Calculated properties

In4La3Mg2 (C2/m, #12) was studied in GGA-PBEsol, where its density of states N(E) averaged over approximately EF ± 0.4 eV equals 0.716 states/eV per atom.

P substituting for As in BaCu6As2 (P4/mmm) (1 in 8) was studied in HSEsol, where its density of states N(E) averaged over approximately EF ± 0.4 eV equals 0.171 states/eV per atom.

Within r²SCAN, In substituting for Al (InAl) in AlFeGa4 (I4/mcm, #140) (1 out of 4) is found to have a density of states N(E) averaged over approximately EF ± 0.4 eV of 0.407 states/eV per atom.

Within HSE, a neutral Al-on-Ga antisite (AlGa) (4-fold site) in Al4AuBa2Ga3 (P-4m2, #115) (periodic cell with 30 atoms) is found to have a density of states N(E) averaged over approximately EF ± 0.4 eV of 0.294 states/eV per atom.

Ta substituting for Hf (TaHf) in AlAuHfNi (P-3m1, #164) (1 out of 8) was studied in optB88-vdW, where its density of states N(E) averaged over approximately EF ± 0.4 eV equals 0.460 states/eV per atom.

Within r²SCAN, Ir substituting for Ru (IrRu) in Al4CoNi2Ru (P4/mmm, #123) (1 out of 4) is found to have a density of states N(E) averaged over approximately EF ± 0.4 eV of 0.287 states/eV per atom, a spin polarisation near the Fermi level of 11.71 %, a net μ_spin per cell of 4.834 μ_B and a largest on-site spin moment of 1.040 μ_B.

Ga4Mn (R-3m, #166) was studied in LDA, where its density of states N(E) averaged over approximately EF ± 0.4 eV equals 0.461 states/eV per atom and its largest on-site spin moment equals 0.849 μ_B. In the lab, Ga4Mn (cubic PtHg4 type, Im-3m) shows an ordered moment of 0.8 μB (for Mn, 1.5 K, neutron powder diffraction).

Within BEEF-vdW, Mo3S7SeTa (P3m1, #156) is found to have a density of states N(E) averaged over approximately EF ± 0.4 eV of 0.198 states/eV per atom.

Within HISS, a neutral Sc interstitial in Sc6PtTe2 (P31m) (27-atom cell) is found to have a density of states N(E) averaged over approximately EF ± 0.4 eV of 0.582 states/eV per atom.

Within r²SCAN, Ti6ZnTe2 (P-62m) is found to have a density of states N(E) averaged over approximately EF ± 0.4 eV of 0.783 states/eV per atom.

Within HSE, Ge substituting for Ga (GeGa) in AgGaZn (P3m1, #156) (1 out of 9) (remark: doubtful) is found to have a density of states N(E) averaged over approximately EF ± 0.4 eV of 0.310 states/eV per atom.

Within BEEF-vdW, a neutral W vacancy defect (VW) in CuNb4RuW2 (R-3m, #166) (periodic cell with 32 atoms) is found to have a density of states N(E) averaged over approximately EF ± 0.4 eV of 0.661 states/eV per atom.

Sr2Zn4InAl3 (P-4m2) was studied in rev-vdW-DF2, where its density of states N(E) averaged over approximately EF ± 0.4 eV equals 0.379 states/eV per atom.

Within BEEF-vdW, AuCo2Ni5 (I4/mmm, #139) is found to have a density of states N(E) averaged over approximately EF ± 0.4 eV of 1.399 states/eV per atom, a spin polarisation near the Fermi level of -76.82 % and a largest on-site spin moment of 1.720 μ_B.

Ti2Rh2ZnCu (C2/m) was studied in GGA-PBEsol, where its density of states N(E) averaged over approximately EF ± 0.4 eV equals 0.653 states/eV per atom.

Br substituting for S (BrS) in OSU (P4/nmm, #129) (1 out of 8) was studied in r²SCAN (remark: doubtful), where its density of states N(E) averaged over approximately EF ± 0.4 eV equals 0.563 states/eV per atom and its spin polarisation near the Fermi level equals 98.24 %.